Calculated properties

r²SCAN+SOC predicts that the (001) surface of BaSrGe3 in Cmcm (4.2 Å film) (remark: doubtful: it includes the strain energy of another functional's geometry) has an E$_{surf}$ of 0.59 J/m². SCAN+rVV10 gives the (110) facet of K$_{2}$CsSb in Fm$\bar{3}$m (9.1 Å film) an ionization energy of 2.73 eV. Experimentally, K2CsSb (Fm-3m) has an ionisation energy of 1.9 eV (film, photoemission threshold). PBEsol gives Na$_{2}$KP in Fm$\bar{3}$m an average volume per atom of 22.9 Å³/atom. PBEsol predicts that TeSeO$_{4}$ in C222$_{1}$ has a formation energy from the elements of -0.90 eV atom⁻¹. HSE06+D3(BJ) gives a neutral S-on-Se antisite (next to 3 Pt) in SnPt3S4Se4 in P-3m1 (36-atom cell) a theoretical largest energy gap near the Fermi level of 0.981 eV and a theoretical occupied-unoccupied gap of 0.981 eV. r²SCAN+rVV10 predicts that Pd$_{2}$Ge$_{3}$ in Pnma has a formation energy from the elements of -0.27 eV atom⁻¹. PBEsol predicts that Ni substituting for Cu in infinite-layer SrCuO2 in P4/mmm (1 in 8) has a density of states within about 0.4 eV of the Fermi energy of 0.379 states/eV per atom and a maximum atom-resolved spin moment of 0.344 μ_B. r²SCAN predicts that the (010) surface of AgH3NBr in P21/m (14.8 Å film) has an ionization energy of 5.42 eV. PET-MAD-S 1.6 (machine-learned potential) gives RhPtPd4 in C2/m a bulk modulus B of 195 GPa. PBEsol predicts that Sn$_{3}$GeSe$_{4}$ in P2/c has a minimum nearest-neighbour distance of 2.834 Å. r²SCAN predicts that the neutral copper vacancy in CuPdHf in P4/nmm (24-atom cell, from the pure elements) has an energy of formation of 1.37 eV. PBEsol gives In$_{3}$AgP$_{2}$Te$_{2}$ in P$\bar{4}$m2 a formation energy from the elements of -0.19 eV atom⁻¹. LDA gives the (11$\bar{2}$0) facet of CuGeAsS in R3m (5.7 Å film) (remark: doubtful) a vacuum work function of 5.24 eV. r²SCAN+SOC gives Zn$_{3}$Zr$_{4}$Hf in P4/mmm a density of states within about 0.4 eV of the Fermi energy of 0.742 states/eV per atom. HISS gives the (010) surface of Sc2S2Te in Immm (12.6 Å film) an ionization energy of 6.11 eV. HSE06 predicts that the neutral iodine vacancy (site 2 of 3) in Be$_{2}$CsI$_{5}$ in C2 (32-atom cell, from the pure elements) (remark: doubtful: it includes the strain energy of another functional's geometry) has an energy of formation of 3.28 eV.